Calculated properties

formula & space group & case & method & remark & result & experiment \\
\hline
ZB Al$_{0.75}$Sc$_{0.25}$N:Mg (Mg on 6.25% of cation sites, compensating V_N on 2.08% of N sites) & - & zero stress, one Al$_{33}$Sc$_{12}$Mg$_3$N$_{47}$ special quasirandom structure (SQS) & r2SCAN & not checked against measurements & unit-cell parameter a 4.516 Å & - \\
polar orthorhombic (Pca21) ZrO2 & - & (001) film at 0% biaxial strain & LDA & not checked against measurements & unit-cell parameter a 5.213 Å; b-axis length 5.016 Å; c-axis lattice parameter 5.030 Å & - \\
layered hexagonal (held flat) Al0.75Sc0.25N with Y on 8.33% of the cation sites & - & clamped to the wurtzite phase's (0001) plane at -1% biaxial strain, one quasi-random Al32Sc12Y4N48 cell & r2SCAN & not checked against measurements & unit-cell parameter a 3.254 Å; c-axis lattice parameter 4.650 Å & - \\
perovskite BaSnO3 & - & (110) film at -2% biaxial strain, space group Imma, pseudocubic axes a ≤ b & PBEsol & not checked against measurements; functionals give different space groups & cell parameter a 4.113 Å; cell length b 4.113 Å; c-axis lattice constant 4.040 Å; cell volume divided by the number of formula units 68.31 Å^3; mean angle subtended at a shared anion by adjacent octahedral cations 171.3 deg; largest deviation of α, β or γ from 90° 2.0 deg & - \\
ZrO$_2$:Er (Pca2₁, 6.25% cation-site substitution, 1.56% of O sites vacant for charge balance) & - & (111) epitaxial film, +2% biaxial strain, alloy modeled by one Zr$_{30}$Er$_2$O$_{63}$ SQS & LDA & not checked against measurements & unit-cell parameter a 5.253 Å; b-axis length 5.071 Å; c-axis lattice parameter 5.091 Å & - \\
wurtzite Al$_{0.67}$Sc$_{0.33}$N doped with 16.7% Ga on the cation sites & - & (0001) epitaxial film, +1% biaxial strain, alloy modeled by one Al$_{24}$Sc$_{16}$Ga$_8$N$_{48}$ SQS & r²SCAN+rVV10 & not checked against measurements & unit-cell parameter a 3.302 Å; c-axis lattice parameter 4.986 Å & - \\
coherent rutile TiO$_2$/ZrO$_2$ multilayer with periodic (001) stacking & - & 5 and 1 cation planes in turn, stress-free, space group Cmcm, the ideal rutile cell's axes a ≤ b & PBEsol & not checked against measurements; the rutile cell can't hold a distortion that may lower it & cell parameter a 4.644 Å; cell length b 4.644 Å; c-axis lattice constant 2.996 Å; cell volume divided by the number of formula units 32.31 Å^3; largest deviation of α, β or γ from 90° 0.8 deg & - \\
Sr$_5$Ti$_4$O$_{13}$ in the Ruddlesden-Popper structure & - & (001) film clamped to the lattice of SrVO3, space group Ccce, the ideal Ruddlesden-Popper cell's axes a ≤ b & PBEsol & not checked against measurements & cell parameter a 3.811 Å; cell length b 3.811 Å; c-axis lattice constant 36.386 Å; cell volume divided by the number of formula units 264.17 Å^3; mean angle subtended at a shared anion by adjacent octahedral cations 170.7 deg & - \\
L10 PtZn & P4/mmm & - & PBEsol & - & a-axis lattice constant 2.8349 Å; c-axis lattice parameter 3.4734 Å & a = 2.864, c = 3.51 Å (diffraction) \\
ZrO$_2$:Gd (Pca2₁, 6.25% cation-site substitution, 1.56% of O sites vacant for charge balance) & - & (001) epitaxial film, +1% biaxial strain, alloy modeled by one Zr$_{30}$Gd$_2$O$_{63}$ SQS & r²SCAN+rVV10 & not checked against measurements & unit-cell parameter a 5.330 Å; b-axis length 5.139 Å; c-axis lattice parameter 5.093 Å & - \\
(Mg, Hf)-codoped w-GaN with Mg on 8.33% and Hf on 8.33% of cation sites & - & (0001) epitaxial film, +2% biaxial strain, alloy modeled by one Ga$_{40}$Mg$_4$Hf$_4$N$_{48}$ SQS & r2SCAN & not checked against measurements & unit-cell parameter a 3.300 Å; c-axis lattice parameter 5.134 Å & - \\
wurtzite Al0.83Sc0.17N with In on 2.08% of the cation sites & - & stress-free, one quasi-random Al39Sc8InN48 cell & r²SCAN+rVV10 & not checked against measurements & unit-cell parameter a 3.185 Å; c-axis lattice parameter 5.026 Å & - \\
Sc-doped layered hexagonal AlN (16.7% of cation sites, layers held flat) & - & epitaxially strained to the (0001) plane of the wurtzite phase at +2% biaxial strain, single Al$_{40}$Sc$_8$N$_{48}$ SQS & r²SCAN+rVV10 & not checked against measurements & unit-cell parameter a 3.244 Å; c-axis lattice parameter 4.351 Å & - \\
Mg-doped layered hexagonal ZnO (16.7% of cation sites, layers held flat) & - & epitaxially strained to the (0001) plane of the wurtzite phase at -1% biaxial strain, single Zn$_{40}$Mg$_8$O$_{48}$ SQS & r²SCAN+rVV10 & not checked against measurements & unit-cell parameter a 3.199 Å; c-axis lattice parameter 4.749 Å & - \\
polar orthorhombic (Pca21) HfO2 with Lu on 3.12% of the cation sites and Ta on 3.12% of the cation sites & - & stress-free, one quasi-random Hf30LuTaO64 cell & LDA & not checked against measurements & unit-cell parameter a 5.184 Å; b-axis length 4.979 Å; c-axis lattice parameter 5.000 Å & - \\
TiO$_2$ (anatase) & - & (001) film clamped to the lattice of CaRuO3, space group I41/amd, the ideal anatase cell's axes a ≤ b & LDA & not checked against measurements & cell parameter a 3.772 Å; cell length b 3.772 Å; c-axis lattice constant 9.347 Å; cell volume divided by the number of formula units 33.25 Å^3 & - \\
wurtzite AlN doped with 41.7% Cr on the cation sites & - & zero stress, one Al$_{28}$Cr$_{20}$N$_{48}$ special quasirandom structure (SQS) & HSE06 & not checked against measurements; an electronic state is unsure & unit-cell parameter a 3.245 Å; c-axis lattice parameter 4.650 Å & - \\
HfO$_2$ (polar orthorhombic, No. 29) doped with La and Nb on 6.25% and 6.25% of the cation sites respectively & - & zero stress, one Hf$_{28}$La$_2$Nb$_2$O$_{64}$ special quasirandom structure (SQS) & HSE06 & not checked against measurements & unit-cell parameter a 5.274 Å; b-axis length 5.071 Å; c-axis lattice parameter 5.097 Å & - \\
rutile cell of 8 TiO$_2$ formula units in which 1 Mg and 2 Sb occupy Ti sites & - & stress-free orthorhombic cell (Imm2), most stable ordering examined, axes of the rutile prototype with a ≤ b & PBEsol & not checked against measurements; its symmetry isn't settled & cell parameter a 4.629 Å; cell length b 4.629 Å; c-axis lattice constant 3.019 Å; cell volume divided by the number of formula units 32.35 Å^3; largest deviation of α, β or γ from 90° 0.4 deg & - \\
hexagonal Ni$_3$Sn & - & - & RPBE & - & a-axis lattice constant 5.3622 Å; c-axis lattice parameter 4.2955 Å & a = 5.293, c = 4.249 Å (LT, Mg3Cd type, powder, X-ray diffraction) \\
Sr-doped layered hexagonal ZnO (25% of cation sites, layers held flat) & - & zero stress, one Zn$_{36}$Sr$_{12}$O$_{48}$ special quasirandom structure (SQS) & r2SCAN & not checked against measurements & unit-cell parameter a 3.579 Å; c-axis lattice parameter 4.816 Å & - \\
polar orthorhombic (Pca21) ZrO2 with Al on 12.5% of the cation sites and compensating vacancies on 3.12% of the O sites & - & stress-free, one quasi-random Zr28Al4O62 cell & r2SCAN & not checked against measurements; the polar phase is strongly distorted & unit-cell parameter a 5.267 Å; b-axis length 5.037 Å; c-axis lattice parameter 5.073 Å & - \\
wurtzite Al$_{0.75}$Sc$_{0.25}$N doped with 8.33% La on the cation sites & - & (0001) epitaxial film, +2% biaxial strain, alloy modeled by one Al$_{32}$Sc$_{12}$La$_4$N$_{48}$ SQS & PBEsol & not checked against measurements & unit-cell parameter a 3.363 Å; c-axis lattice parameter 4.955 Å & - \\
planar-constrained hexagonal h-ZnO doped with Ti on 2.08% of cation sites and charge-balanced by 2.08% cation vacancies & - & zero stress, one Zn$_{46}$TiO$_{48}$ special quasirandom structure (SQS) & r²SCAN+rVV10 & not checked against measurements & unit-cell parameter a 3.414 Å; c-axis lattice parameter 4.445 Å & - \\
(Er, Ta) co-doped anatase TiO$_2$ (1 Er_Ti + 1 Ta_Ti in 8 f.u.) & - & lowest in energy of the arrangements tried, cell shape and volume relaxed, space group P1, parent anatase cell axes with a ≤ b & PBEsol & not checked against measurements & cell parameter a 3.787 Å; cell length b 3.840 Å; c-axis lattice constant 10.038 Å; cell volume divided by the number of formula units 36.49 Å^3; largest deviation of α, β or γ from 90° 0.3 deg & - \\
Lu-doped layered hexagonal GaN (8.33% of cation sites, layers held flat) & - & epitaxially strained to the (0001) plane of the wurtzite phase at -3% biaxial strain, single Ga$_{44}$Lu$_4$N$_{48}$ SQS & PBEsol & not checked against measurements & unit-cell parameter a 3.129 Å; c-axis lattice parameter 5.906 Å & - \\
half-Heusler HfRuSb & - & - & PBEsol & - & a-axis lattice constant 6.247 Å & - \\
wurtzite GaN doped with 50% Er on the cation sites & - & zero stress, one Ga$_{24}$Er$_{24}$N$_{48}$ special quasirandom structure (SQS) & HSE06 & not checked against measurements & unit-cell parameter a 3.535 Å; c-axis lattice parameter 5.258 Å & - \\
polar orthorhombic (Pca21) Hf0.75Zr0.25O2 with uncompensated vacancies on 1.56% of the O sites & - & stress-free, one quasi-random Hf24Zr8O63 cell & r2SCAN & not checked against measurements & unit-cell parameter a 5.255 Å; b-axis length 5.041 Å; c-axis lattice parameter 5.061 Å & - \\
polar orthorhombic (Pca21) ZrO2 with Y on 9.38% of the cation sites and V on 9.38% of the cation sites & - & stress-free, one quasi-random Zr26Y3V3O64 cell & PBEsol & not checked against measurements; the polar phase is strongly distorted & unit-cell parameter a 5.310 Å; b-axis length 5.046 Å; c-axis lattice parameter 5.092 Å & - \\
polar orthorhombic (Pca21) HfO2 with Sc on 3.12% of the cation sites and F on 1.56% of the anion sites & - & stress-free, one quasi-random Hf31ScO63F cell & PBEsol & not checked against measurements & unit-cell parameter a 5.227 Å; b-axis length 5.017 Å; c-axis lattice parameter 5.045 Å & - \\
wurtzite Al$_{0.75}$Sc$_{0.25}$N with 4.17% Be on the cation sublattice and 4.17% O on the anion sublattice & - & zero stress, one Al$_{34}$Sc$_{12}$Be$_2$N$_{46}$O$_2$ special quasirandom structure (SQS) & PBEsol & not checked against measurements & unit-cell parameter a 3.227 Å; c-axis lattice parameter 4.958 Å & - \\